compound & symmetry & case & experimental value & functional & theoretical largest spacing between adjacent energy levels near the Fermi level [eV] & theoretical occupied-unoccupied gap [eV] \\
\hline
HgBrI & P-4m2 & - & HgBrI (alloy, Cmc21): band gap = 2.7 eV (approximate absorption edge from UV-vis diffuse reflectance) & HSE06@PBE & 1.747 & 1.747 \\
ordered MoS$_{0.75}$Se$_{0.75}$Te$_{0.5}$ & Pm & - & - & TPSS & 0.498 & 0.498 \\
monoclinic HfO$_2$ & - & - & band gap = 5.8 eV (monoclinic) & PBEsol & 3.960 & 3.960 \\
Ge3Si3N8 & R3 & neutral N vacancy (next to 3 Ge), 28-atom cell & - & LDA & 1.645 & 0.000 \\